Calculated properties

CsKPdCl4 (No. 47) was studied in PET-MAD-S 1.6 (machine-learned potential), where its formation energy from the elements equals -1.64 eV atom⁻¹.
SrAl4O7 (No. 15) ((001) plane strained biaxially by +2%) was studied in r²SCAN, where its computed VBM–CBM gap equals 4.23 eV. Experiment gives SrAl4O7 (C2/c) an optical gap of 5.11 eV (powder, doped with 15% Dy3+, combustion synthesis, UV absorption).
Within PET-OMAD-S+D3(BJ) (machine-learned potential), Cd5S3Te2 (I-4m2) (-2.25% uniaxial strain along [001], other dimensions held) (remark: without LO-TO splitting) is found to have a top zone-centre optical mode of 299 cm-1.
BeGeN2 (I-42d) was studied in HLE16, where its electron band mass equals 0.38 mₑ.
Within GGA-PBEsol, Mg2Cd2SeS3 (No. 1) (remark: doubtful) is found to have a harmonic mean of the directional hole effective masses of 0.559 mₑ.
Within r²SCAN+SOC, AgAuTe2 (No. 12) is found to have a density of states N(E) averaged over approximately E_F ± 0.2 eV of 0.226 states/eV per atom and a mean magnitude of the group velocity on the Fermi surface of 5.221 10⁵ m/s.
InB3As4 (P-4m2) was studied in HISS, where its computed VBM–CBM gap equals 0.93 eV.
Within HSE06, Mg3STe2 (Imm2) is found to have a unit cell dimension a of 4.374 Å, a unit-cell edge length b of 13.18 Å, a cell parameter along the c axis of 6.156 Å, a density ρ of 3.370 g/cm³, an average nearest-neighbor distance of 2.575 Å and a mean interatomic distance between magnesium and its 4 nearest neighbouring atoms of 2.686 Å.
Within SevenNet-l3i5 (machine-learned potential), Ti2SiC (No. 123) (+0.5% [100] uniaxial strain) is found to have a lowest optical phonon frequency at Γ (imaginary shown as negative) of -198.6 cm-1.
Within GGA-PBEsol, SmBi2O4Cl (No. 123) is found to have a unit cell dimension a of 3.872 Å, a cell parameter along the c axis of 8.910 Å, a density ρ of 8.302 g/cm³ and an average nearest-neighbor distance of 2.391 Å. Experimentally, it has a = 3.887, c = 8.95 Å.
Mg2ZnO3 (No. 9) was studied in PBEsol+D3(BJ) (remark: doubtful: it includes the strain energy of another functional's geometry), where its formation energy from the elements equals -2.29 eV atom⁻¹.
zinc blende BeSe was studied in r²SCAN, where its arithmetic mean of the Voigt and Reuss shear moduli equals 56.34 GPa, its isotropic Young's modulus in the Voigt–Reuss–Hill (VRH) scheme equals 137.0 GPa, its elastic stiffness coefficient c11 equals 134.5 GPa, its elastic stiffness coefficient c12 equals 53.08 GPa, its elastic stiffness coefficient c44 equals 70.03 GPa and its frequency of the highest optical mode at Γ in the computed cell equals 609.7 cm-1.
BeCu2SiS4 (No. 121) ((100) plane strained biaxially by +2%) was studied in GGA-PBEsol, where its volume per atom equals 16.5 Å^3/atom.
La2Al2S (No. 12) was studied in GGA-PBEsol, where its density of states N(E) averaged over approximately E_F ± 0.4 eV equals 0.411 states/eV per atom and its frequency of the highest optical mode at Γ in the computed cell equals 417.4 cm-1.
Within r²SCAN+D3(BJ), InGaS2Se (No. 36) is found to have an electron band mass of 0.21 mₑ.
Rb2SeBr4 (No. 139) (biaxially strained by +2% in the (110) plane, cell otherwise fixed) was studied in SG4, where its low-frequency dielectric constant equals 7.6.